Computed values

HSE12s predicts that Ag1 Au1 Cu2 Si4 Sr2 [C222, No. 21] has a theoretical band gap of 0.00 eV.
GGA-PBEsol gives wolframite-type GaNbO4 (remark: doubtful) a hole mass (harmonic mean over directions) of 2.086 m_e.
WC predicts that MgVPd2 [P4/mmm] (remark: doubtful) has a mean Fermi velocity of 3.461 10⁵ m/s.
r²SCAN gives Si2ZrTiO8 [Imm2] a theoretical band gap of 2.31 eV.
r²SCAN+rVV10 gives BaMgOPo [P63mc] an energy of formation of -2.02 eV per atom.
PET-MAD-S 1.6 (machine-learned potential) predicts that B1 Pd2 [Pnnm, No. 58] has a volume of 12.7 Å³ per atom. As measured, B1 Pd2 (Pnnm) has a volume of 12.47 Å³/atom (diffraction).
GGA-PBEsol gives Ag2 Al1 B1 Se4 [I-4, No. 82] an elastic constant C33 of 84.97 GPa, an elastic constant C44 of 15.12 GPa, a Poisson's ratio (Hill average) of 0.386, a longitudinal speed of sound in a polycrystal of 4.157 km/s, a transverse speed of sound in a polycrystal of 1.792 km/s and an elastic Debye temperature of 217.4 K.
rigid-ion Morse (force field) predicts that CaZrO3 [R3c] has a bulk modulus of 184 GPa. In the lab, CaZrO3 (GdFeO3-type perovskite, Pnma) shows a bulk modulus of 154 GPa (isothermal, from high-pressure compression).
HISS predicts that Ba3La [Cmmm] has a volume of 57.8 Å³ per atom.
HSE06 predicts that ordered Cd0.8Hg0.2S0.2Se0.8 [R3m, No. 160] (+0.8% biaxial strain parallel to (0001)) has a volume of 28.6 Å³ per atom.
PET-MAD-S 1.6 (machine-learned potential) predicts that As1 Rb1 Zn1 [P4/nmm, No. 129] has a volume of 26.4 Å³ per atom.
r²SCAN+rVV10 gives h-BN (+1.2% shear deformation between [11-20] and [0001]) an energy relative to the unstrained cell of 0.023 meV/atom and a shear stress of 0.073 GPa.
PBEsol+D3(BJ) gives monoclinic Cu2SiS3 [Cc] (+3% biaxial strain in the (001) plane) a theoretical band gap of 0.97 eV. In the lab, unstrained Cu2SiS3 (Cc) shows a band gap of 2.56 eV (powder).
HSE06 gives MnCu5 [Cmmm] (remark: without LO-TO splitting) a top optical phonon of 233 cm⁻¹.
PET-MAD-S 1.6 (machine-learned potential) gives Au5 Cu1 [P4/mmm, No. 123] a volume of 16.8 Å³ per atom.
GGA-PBEsol predicts that ordered Mg0.5Hg0.25Zn0.25Te [I-42m, No. 121] has a theoretical band gap of 1.01 eV.
r²SCAN+D3(BJ) gives Al4PAs3 [Pmm2] a mean electron mass of 0.30 electron masses.
OFR2 gives Rh1 W1 Zr2 [P4/mmm, No. 123] a density of states within about 0.2 eV of the Fermi level of 0.675 states/eV per atom and a mean Fermi velocity of 3.761 10⁵ m/s.
HSE06 predicts that Al1 F1 Li2 O2 [P-3m1, No. 164] has a theoretical band gap of 8.79 eV.
AM05+SOC gives Mg1 O2 V1 [C2/m, No. 12] (-1% strain applied along the [100] axis) a largest spin moment on one atom of 2.201 μB and a largest orbital moment on one atom, in size of 0.031 μB.
r²SCAN gives Sr2Zn2O2SeTe [P3m1] a density of 5.129 g/cm³, a mean distance to the nearest neighbour of 2.203 Å, a lattice constant a of 4.107 Å, a lattice constant c of 12.07 Å and a mean distance from the Sr site to its 3 nearest neighbours of 2.452 Å.
GGA-PBEsol predicts that Cr1 Si2 [Fddd, No. 70] (remark: without LO-TO splitting) has a top optical phonon of 506 cm⁻¹. Measurements on Cr1 Si2 (P6422) find a highest zone-centre phonon of 456 cm⁻¹ (single crystal, 295 K, circularly polarised Raman).
GFN1-xTB (tight binding) predicts that ordered Ge0.5Si2.5N4 [F-43m, No. 216] (+1.6% strain applied along the [111] axis) has a theoretical smallest direct gap of 3.462 eV.
HISS gives Ag5 Hf1 [P4/mmm, No. 123] a density of states within about 0.2 eV of the Fermi level of 0.469 states/eV per atom.
BEEF-vdW gives Bi1 In1 Sb2 Se2 Te4 [Pm, No. 6] a hole mass (harmonic mean over directions) of 0.329 m_e.
GGA-PBEsol gives ordered Sc0.5Ga0.5N [P4/nmm, No. 129] a volume of 10.4 Å³ per atom.
SOGGA gives bridgmanite (MgSiO3) [Pnma, No. 62] a mean electronic relative permittivity of 3.388 and a long-wavelength refractive index (mean over directions) of 1.841. Experimentally, it has a refractive index of 1.738 (orthorhombic perovskite, single crystal, at 589 nm, greatest principal value). Experimentally, MgSiO3 (Pbca) has an electronic permittivity of 2.76 (along a, 60 K, polarised infrared reflectance).
HSE06 predicts that Ag1 Au2 Ga1 [R-3m, No. 166] has a density of states within about 0.2 eV of the Fermi level of 0.199 states/eV per atom and a mean Fermi velocity of 12.51 10⁵ m/s.
HSE06+D3(BJ) gives Mo1 S6 Ta1 Zr1 [P3m1, No. 156] a density of states within about 0.2 eV of the Fermi level of 0.221 states/eV per atom.
optPBE-vdW gives Cd2HgSeTe2 [C2] a hole mass (harmonic mean over directions) of 0.499 m_e.
GGA-PBEsol gives Ca1 Cr4 Mn1 Se8 [F-43m, No. 216] (-0.5% strain applied along the [111] axis) a volume of 22.0 Å³ per atom.
TASK predicts that Ag1 Bi2 O6 P1 [P2/m, No. 10] has a hole mass (harmonic mean over directions) of 1.610 m_e.